With HSE03, we obtain for Bi2RuFeO6 in C2/m (at a pressure of 4.5 GPa) a net magnetization of 0.6 μ_B/atom. Calculations on manganese(III) sulfide in R-3c with PBE (remark: not the ground state) yield a net magnetization of 0.8 μ_B/atom. Calculations on FeCo2Pt in C2/m with PBEsol yield a net magnetization of 1.6 μ_B/atom. Experiment gives unstrained Zn0.5Fe2.5O4 (alloy, spinel, Fd-3m) a saturation moment per atom of 0.829 μB. With PBE, we obtain for Fe5ZnO8 in F-43m (+1.2% [110] uniaxial strain) a net magnetization of 1.0 μ_B/atom. Calculations on brunogeierite (GeFe2O4) with PBEsol yield a net magnetization of 1.1 μ_B/atom. Calculations on NdNaOS in P4/nmm with PBEsol yield a net magnetization of 0.8 μ_B/atom. With PBEsol, we obtain for CuCrOS in Pm (+2.4% shear, axes [010] and [100]) a net magnetization of 0.0 μ_B/atom. Calculations on Cr4Al13Ge4 in F-43m with PBE yield a net magnetization of 0.1 μ_B/atom. Measurements on CrNiAs (P-62m) find a net moment of 0.37 μB/atom (at 4.2 K, from magnetisation, by an Arrott plot, on a polycrystal). Calculations on CrNiAs in P-62m (under biaxial strain of -3.6% in the (0001) plane, other dimensions fixed) with PBEsol yield a net magnetization of 0.8 μ_B/atom. With TASK, we obtain for MnZnOS in P3m1 (-2.25% [0001] uniaxial strain) a net magnetization of 1.2 μ_B/atom. With r²SCAN, we obtain for TaNbCo6Al4 in Pmm2 a net magnetization of 0.4 μ_B/atom. With PBE, we obtain for VPb3 in Pm-3n a net magnetization of 0.8 μ_B/atom. With LDA, we obtain for CrCoAs in P4/nmm (biaxially strained by +4.5% in the (001) plane) a net magnetization of 0.7 μ_B/atom. Calculations on BaCoSO in Cmcm (under biaxial strain of +2% in the (100) plane, other dimensions fixed) with PBEsol+U yield a net magnetization of 0.8 μ_B/atom. Calculations on V2Fe3C2 in C2/c with PBE yield a net magnetization of 0.0 μ_B/atom. Experimentally, MnAs (P63/mmc) has a net moment of 1.7 μB/atom (extrapolated to 0 K, on a single crystal). Calculations on manganese arsenide in P63/mmc with PBEsol yield a net magnetization of 1.2 μ_B/atom.